Computed values

At the HSE12s level, Hf2V (space group C2/m) shows an electronic DOS in a window of about ±0.2 eV centered on the Fermi energy of 0.893 states/eV per atom.
At the PBEsol+DMFT level, Ni₂InSn (space group Ama2) (under an applied pressure of 4 GPa) shows a largest long-lived d-shell local moment in the paramagnetic state of 0.057 μ_B, a largest instantaneous d-shell magnetic moment of 0.949 μ_B and a quasiparticle mass enhancement factor m*/mb of 1.280.
According to PET-OMat-S (machine-learned potential), Nb₃CoNi₂Si₃ (space group P3m1) (under biaxial strain of -1% in the (0001) plane) has a strain energy Es of 1.594 meV atom⁻¹ and a mean biaxial stress (tension positive) of -1.747 GPa.
According to r2SCAN meta-GGA, 87R-SiC (space group R3m) (+0.75% uniaxial strain along [1-100]) has a V/N of 10.4 Å³/atom. When unstrained SiC (R3m) is measured, the volume is 10.35 Å³/atom (diffraction).
At the r²SCAN+rVV10 level, cobalt(II) telluride (CoTe) (space group P4/nmm) shows an electronic DOS in a window of about ±0.2 eV centered on the Fermi energy of 0.848 states/eV per atom and an average Fermi velocity of 3.330 10⁵ m/s.
At the DFT-LDA level, RuRh3Al4 (space group P4/mmm) shows a softest optical mode frequency at q = 0 (negative if unstable) of 145.3 cm-1.
At the SevenNet-l3i5 (machine-learned potential) level, VNi₇ (space group P6̄m2) shows a bulk modulus B0 of 229 GPa.
According to SevenNet-0 (machine-learned potential), MnAu3Cu (space group C2/c) (remark: doubtful: it relaxed to a cell whose proportions differ from the given one's by over 8%) has a softest optical mode frequency at q = 0 (negative if unstable) of 37.27 cm-1.
According to SevenNet-0 (machine-learned potential), Ca₂Y₂O₄IBr (space group P4mm) has a ΔEf of -2.90 eV atom⁻¹.
At the DFT (PBEsol) level, BaPbGe2O6 (space group Fm-3m) shows a Voigt–Reuss–Hill shear modulus of 114.0 GPa, a Young's modulus E in the Hill approximation of 279.1 GPa, an elastic tensor component C11 of 272.1 GPa, an elastic tensor component C12 of 117.4 GPa, an elastic tensor component C44 of 147.7 GPa and a Poisson's ratio (Hill) of 0.225.
According to DFT (PBEsol), CuGa₂PSe₂ (space group I4̄m2) has a ΔEf of -0.43 eV atom⁻¹.
At the r2SCAN meta-GGA level, C₄H₁₄I₂CoN₂O₆ (space group P2₁/c) shows a bulk modulus B0 of 11 GPa.
According to DFT (PBEsol), V2MoNi (space group P4/mmm) (at 1.5 GPa) has a V/N of 12.8 Å³/atom.
At the PBEsol+D3(BJ) level, C4H12Br4CuN2 (space group C2/c) (at 6 GPa) shows a maximum local spin moment of 0.404 μ_B.
At the mBEEF level, CaLa₂HfO₆ (space group P6̄m2) shows a median of the energy distribution of optical transitions of 8.789 eV.
At the HSE06 hybrid DFT level, LaWO₄ (space group I4₁/a) (remark: doubtful: a missing or small moment may come from starting with too little spin, or none) shows a calculated Eg of 0.00 eV.
According to HSE06 hybrid DFT, Mg₂La₂Sb₂P (space group I4/mmm) has a bulk modulus B0 of 58 GPa.
At the r2SCAN meta-GGA level, Ba₂Ni₂Al (space group Immm) shows a V/N of 26.5 Å³/atom.
According to OFR2, Hf₄SnSe₆Te₄ (space group P3m1) (remark: doubtful: it includes the strain energy of another functional's geometry) has a ΔEf of -1.03 eV atom⁻¹.
According to BLYP, ZrVCu₂Pb₄ (space group P4mm) has a net magnetization of 0.35 Bohr magnetons per atom.
According to r2SCAN meta-GGA, Nb₅Ag₃ (space group C2/m) has a ρ_calc of 9.194 g/cm3, a mean nearest-neighbour (NN) spacing of 2.631 Å, a unit-cell parameter a of 10.19 Å, a lattice parameter b of 4.736 Å, a c-axis lattice parameter of 6.459 Å and a lattice angle β of the conventional cell of 114.0 °.
At the r2SCAN meta-GGA level, Cu₃IrIn₈ (space group Pm3̄m) (under an applied pressure of 1.5 GPa) shows a unit-cell parameter a of 6.277 Å, a ρ_calc of 8.740 g/cm3, a mean nearest-neighbour (NN) spacing of 2.716 Å, a minimum first-shell distance around Cu of 2.716 Å, a longest Cu bond length in the first coordination shell of 2.716 Å and a relative volume variation of -1.806 %.
According to r2SCAN meta-GGA, FeSi (space group Pm-3m) (+1.5% biaxial strain in the (111) plane) has a V/N of 10.3 Å³/atom.
According to r²SCAN0, SiGe (space group P6₃mc) has a calculated minimum direct energy gap of 2.397 eV.
At the DFT (PBEsol) level, Li₂Nb₂SeTe₃ (space group P3m1) (under an applied pressure of 4 GPa) shows an elastic tensor component C33 of 110.6 GPa, an elastic tensor component C44 of 53.24 GPa, a Poisson's ratio (Hill) of 0.244, a longitudinal sound velocity vl (polycrystalline) of 4.538 km s⁻¹, an aggregate shear-wave velocity VS of 2.642 km s⁻¹ and a ΘD (elastic) of 323.0 K.
According to r2SCAN meta-GGA, RuNiCo4 (space group C2/m) has an electronic DOS in a window of about ±0.2 eV centered on the Fermi energy of 0.978 states/eV per atom, a spin polarization near the Fermi level of -55.99 % and a maximum local spin moment of 2.056 μ_B.
According to PBEsol+DMFT, Zr₄Rh₄SbAs₃ (space group P4̄3m) has a largest long-lived d-shell local moment in the paramagnetic state of 0.019 μ_B and a largest instantaneous d-shell magnetic moment of 1.185 μ_B.
At the rev-vdW-DF2+U level, EuMgBi₂ (space group I4/mmm) shows a calculated Eg of 0.00 eV.
At the r2SCAN meta-GGA level, Cd5Zn2Se2Te5 (space group R3m) shows a hole conductivity effective mass (directional harmonic mean) of 0.268 m₀.
According to HLE17, a two-dimensional crystal of Ge₂SeTe (+0.75% in-plane biaxial strain) has a calculated minimum direct energy gap of 1.172 eV.
According to SCAN+rVV10, KTaO3 (space group Pm-3m) has an average electron effective mass of 0.41 m₀. Experimentally, it has an electron mass of 0.8 m_e (perovskite, density-of-states, Seebeck coefficient).
According to DFT (PBEsol), FrK₂AgAu₂Sb₂ (space group C2/m) has an aggregate shear-wave velocity VS of 1.310 km s⁻¹ and a ΘD (elastic) of 137.6 K.